- hafnium iron germanide Hf₅Fe₄Ge (No. 123): MACE-MPA-0 (machine-learned potential) (remark: doubtful: the cell is unstable against strain in DFT) G_H 28.06 GPa, Hill Young's modulus E_H 78.16 GPa, elastic constant C11 220.2 GPa, elastic constant C12 67.11 GPa, elastic constant C13 100.5 GPa, elastic constant C33 134.5 GPa
- sodium lanthanum tin oxide NaLaSn₂O₆ (No. 123): SevenNet-l3i5+D3(BJ) (machine-learned potential) G_H 77.21 GPa, Hill Young's modulus E_H 199.0 GPa, elastic constant C11 290.9 GPa, elastic constant C12 76.06 GPa, elastic constant C13 97.36 GPa, elastic constant C33 289.1 GPa
- NaCuSe (P63/mmc): BEEF-vdW G_H 20.25 GPa, Hill Young's modulus E_H 52.05 GPa, elastic constant C11 108.0 GPa, elastic constant C12 50.74 GPa, elastic constant C13 15.21 GPa, elastic constant C33 41.69 GPa
- lithium uranium oxide LiUO₃ (No. 167): SevenNet-l3i5 (machine-learned potential) G_H 48.90 GPa, Hill Young's modulus E_H 128.9 GPa, elastic constant C11 184.4 GPa, elastic constant C12 84.54 GPa, elastic constant C13 91.00 GPa, elastic constant C33 161.4 GPa
- tin indium telluride Sn₂InTe₄ (No. 10): MACE-MPA-0 (machine-learned potential) G_H 12.12 GPa, Hill Young's modulus E_H 30.83 GPa, Poisson's ratio (Voigt–Reuss–Hill average) 0.272, longitudinal wave velocity of the polycrystalline aggregate 2.526 km s⁻¹, transverse elastic wave velocity in the polycrystal 1.414 km s⁻¹, Debye temperature from elastic constants 145.0 K
- Sc-Ir-Zn compound Sc₄Ir₂Zn (No. 166): PET-OMat-S (machine-learned potential) G_H 31.83 GPa, Hill Young's modulus E_H 86.84 GPa, Poisson's ratio (Voigt–Reuss–Hill average) 0.364, longitudinal wave velocity of the polycrystalline aggregate 4.388 km s⁻¹, transverse elastic wave velocity in the polycrystal 2.029 km s⁻¹, Debye temperature from elastic constants 253.6 K
- Nb-W compound Nb₃W₇ (No. 12): PET-MAD-S 1.6 (machine-learned potential) G_H 93.03 GPa, Hill Young's modulus E_H 240.6 GPa, Poisson's ratio (Voigt–Reuss–Hill average) 0.293, longitudinal wave velocity of the polycrystalline aggregate 4.500 km s⁻¹, transverse elastic wave velocity in the polycrystal 2.433 km s⁻¹, Debye temperature from elastic constants 317.3 K
- Ta-Nb-Au compound Ta₂Nb₃Au (No. 65): MACE-MPA-0 (machine-learned potential) G_H 47.37 GPa, Hill Young's modulus E_H 130.6 GPa, Poisson's ratio (Voigt–Reuss–Hill average) 0.379, longitudinal wave velocity of the polycrystalline aggregate 4.350 km s⁻¹, transverse elastic wave velocity in the polycrystal 1.924 km s⁻¹, Debye temperature from elastic constants 246.2 K
- Pd-In compound Pd₇In (No. 139): GFN1-xTB (tight binding) G_H 29.93 GPa, Hill Young's modulus E_H 83.62 GPa, elastic constant C11 158.9 GPa, elastic constant C12 128.7 GPa, elastic constant C13 121.2 GPa, elastic constant C33 157.5 GPa
- CsKSn2As2 (P3m1): PET-OMat-S+D3(BJ) (machine-learned potential) G_H 15.35 GPa, Hill Young's modulus E_H 38.72 GPa, elastic constant C11 47.44 GPa, elastic constant C12 20.51 GPa, elastic constant C13 16.10 GPa, elastic constant C33 43.91 GPa
- AgSbS (No. 62): SevenNet-l3i5 (machine-learned potential) G_H 9.82 GPa, Hill Young's modulus E_H 27.38 GPa, Poisson's ratio (Voigt–Reuss–Hill average) 0.395, longitudinal wave velocity of the polycrystalline aggregate 3.251 km s⁻¹, transverse elastic wave velocity in the polycrystal 1.356 km s⁻¹, Debye temperature from elastic constants 152.0 K
- ZrSn2S4Se2 (Cm): PET-OMat-S+D3(BJ) (machine-learned potential) G_H 17.28 GPa, Hill Young's modulus E_H 43.75 GPa, Poisson's ratio (Voigt–Reuss–Hill average) 0.266
- SnGaBO4 (Pnma): MACE-MPA-0 (machine-learned potential) G_H 38.71 GPa, Hill Young's modulus E_H 98.18 GPa, Poisson's ratio (Voigt–Reuss–Hill average) 0.268, longitudinal wave velocity of the polycrystalline aggregate 4.978 km s⁻¹, transverse elastic wave velocity in the polycrystal 2.803 km s⁻¹, Debye temperature from elastic constants 398.2 K
- Yb₄P₂O (No. 139): MACE-MPA-0 (machine-learned potential) G_H 50.52 GPa, Hill Young's modulus E_H 126.5 GPa, elastic constant C11 184.6 GPa, elastic constant C12 42.16 GPa, elastic constant C13 33.50 GPa, elastic constant C33 177.7 GPa
- Np-Os compound NpOs₂ (No. 227): MACE-MPA-0 (machine-learned potential) G_H 44.21 GPa, Hill Young's modulus E_H 125.5 GPa, Poisson's ratio (Voigt–Reuss–Hill average) 0.419, longitudinal wave velocity of the polycrystalline aggregate 4.050 km s⁻¹, transverse elastic wave velocity in the polycrystal 1.515 km s⁻¹, Debye temperature from elastic constants 196.3 K
- Hf-Cr-Ni compound Hf₂CrNi (No. 123), on the lattice of Hf2CrPt: SevenNet-0 (machine-learned potential) (remark: doubtful: it relaxed to a cell whose proportions differ from the given one's by over 8%) G_H 31.04 GPa, Hill Young's modulus E_H 85.66 GPa, elastic constant C11 184.0 GPa, elastic constant C12 83.95 GPa, elastic constant C13 89.14 GPa, elastic constant C33 176.1 GPa
- calcium iron nitride Ca₂Fe₂N₃ (No. 12): PET-OMat-S (machine-learned potential) G_H 46.51 GPa, Hill Young's modulus E_H 119.8 GPa, Poisson's ratio (Voigt–Reuss–Hill average) 0.288, longitudinal wave velocity of the polycrystalline aggregate 5.981 km s⁻¹, transverse elastic wave velocity in the polycrystal 3.264 km s⁻¹, Debye temperature from elastic constants 464.4 K
- U-Pt-Cu compound UPt₄Cu (No. 216): GGA-PBEsol G_H 101.9 GPa, Hill Young's modulus E_H 265.8 GPa, elastic constant C11 328.3 GPa, elastic constant C12 176.4 GPa, elastic constant C44 124.0 GPa, Poisson's ratio (Voigt–Reuss–Hill average) 0.305
- barium hexafluoroplumbate (No. 148): r²SCAN G_H 24.53 GPa, Hill Young's modulus E_H 62.14 GPa, elastic constant C11 85.16 GPa, elastic constant C12 25.13 GPa, elastic constant C13 15.90 GPa
- Ba₄SbAsBr₂ (No. 119): PET-OMat-S (machine-learned potential) G_H 13.65 GPa, Hill Young's modulus E_H 33.81 GPa, elastic constant C11 62.36 GPa, elastic constant C12 8.68 GPa, elastic constant C13 7.93 GPa, elastic constant C33 30.60 GPa
- Mn-Co-Al compound MnCo₂Al₃ (No. 123): SevenNet-l3i5 (machine-learned potential) G_H 76.38 GPa, Hill Young's modulus E_H 201.1 GPa, elastic constant C11 262.3 GPa, elastic constant C12 140.1 GPa, elastic constant C13 161.0 GPa, elastic constant C33 204.6 GPa
- indium scandium nitride InSc₃N₄ (No. 44), on the lattice of GaSc3N4: PET-MAD-S 1.6 (machine-learned potential) G_H 59.49 GPa, Hill Young's modulus E_H 162.6 GPa, Poisson's ratio (Voigt–Reuss–Hill average) 0.366, longitudinal wave velocity of the polycrystalline aggregate 7.538 km s⁻¹, transverse elastic wave velocity in the polycrystal 3.463 km s⁻¹, Debye temperature from elastic constants 496.8 K
- scandium iridium palladium silicide Sc₂Ir₃PdSi₄ (No. 115): SevenNet-0 (machine-learned potential) G_H 14.19 GPa, Hill Young's modulus E_H 41.41 GPa, elastic constant C11 168.5 GPa, elastic constant C12 161.4 GPa, elastic constant C13 163.9 GPa, elastic constant C33 238.5 GPa
- mercuric chloride (No. 166), on the lattice of CdCl2: rev-vdW-DF2 G_H 7.39 GPa, Hill Young's modulus E_H 20.36 GPa, elastic constant C11 51.10 GPa, elastic constant C12 29.06 GPa, elastic constant C13 17.88 GPa
- Ta5MoCo4 (P4/mmm): MACE-MPA-0 (machine-learned potential) G_H 50.40 GPa, Hill Young's modulus E_H 139.8 GPa, elastic constant C11 303.9 GPa, elastic constant C12 224.6 GPa, elastic constant C13 158.8 GPa, elastic constant C33 226.7 GPa
- alpha-neptunium: CHGNet 0.3.0 (machine-learned potential) G_H 33.18 GPa, Hill Young's modulus E_H 94.41 GPa, Poisson's ratio (Voigt–Reuss–Hill average) 0.422, longitudinal wave velocity of the polycrystalline aggregate 3.404 km s⁻¹, transverse elastic wave velocity in the polycrystal 1.247 km s⁻¹, Debye temperature from elastic constants 159.6 K; vs expt.: shear modulus 82.8 GPa (polycrystal, 298 K, ultrasonic pulse overlap), Young's modulus 200 GPa (polycrystal, 298 K, From ultrasonic longitudinal and shear speeds), Poisson's ratio 0.22 (polycrystal, 298 K, From ultrasonic longitudinal and shear speeds), longitudinal speed of sound 3.34 km/s (polycrystal, 298 K, Ultrasonic pulse overlap), transverse speed of sound 2 km/s (polycrystal, 298 K, Ultrasonic pulse overlap), Debye temperature 163 K (298 K, calorimetric)
- Hg₂Cd₄S₃Se₃ (No. 156): Stillinger-Weber (force field) G_H 30.29 GPa, Hill Young's modulus E_H 77.52 GPa, elastic constant C11 102.0 GPa, elastic constant C12 39.89 GPa, elastic constant C13 34.87 GPa, elastic constant C33 104.4 GPa
- rubidium mercury gallium telluride RbHg₂GaTe₄ (No. 23), on the lattice of RbHg2InTe4: r²SCAN G_H 7.29 GPa, Hill Young's modulus E_H 17.85 GPa, Poisson's ratio (Voigt–Reuss–Hill average) 0.224, longitudinal wave velocity of the polycrystalline aggregate 1.918 km s⁻¹, transverse elastic wave velocity in the polycrystal 1.145 km s⁻¹
- cadmium lead tin sulfide CdPb₂SnS₄ (No. 12): PET-OMat-S (machine-learned potential) G_H 20.61 GPa, Hill Young's modulus E_H 54.81 GPa, Poisson's ratio (Voigt–Reuss–Hill average) 0.330, longitudinal wave velocity of the polycrystalline aggregate 3.552 km s⁻¹, transverse elastic wave velocity in the polycrystal 1.791 km s⁻¹, Debye temperature from elastic constants 204.5 K
- In3AuSb4 (P4/mmm): PET-MAD-S 1.6 (machine-learned potential) G_H 19.04 GPa, Hill Young's modulus E_H 50.88 GPa, elastic constant C11 81.37 GPa, elastic constant C12 59.18 GPa, elastic constant C13 19.71 GPa, elastic constant C33 107.5 GPa
- La4Ta2O11 (P-1): SevenNet-l3i5 (machine-learned potential) G_H 58.67 GPa, Hill Young's modulus E_H 152.9 GPa, Poisson's ratio (Voigt–Reuss–Hill average) 0.303, longitudinal wave velocity of the polycrystalline aggregate 5.352 km s⁻¹, transverse elastic wave velocity in the polycrystal 2.846 km s⁻¹, Debye temperature from elastic constants 386.1 K
- FePdSe4 (R-3): PET-OMat-S (machine-learned potential) G_H 46.35 GPa, Hill Young's modulus E_H 119.9 GPa, highest Gamma-point phonon wavenumber of the calculated cell 256.7 1/cm, total-energy difference E − E(ordered P21/c) 12.27 meV atom⁻¹, Poisson's ratio (Voigt–Reuss–Hill average) 0.293, longitudinal wave velocity of the polycrystalline aggregate 4.676 km s⁻¹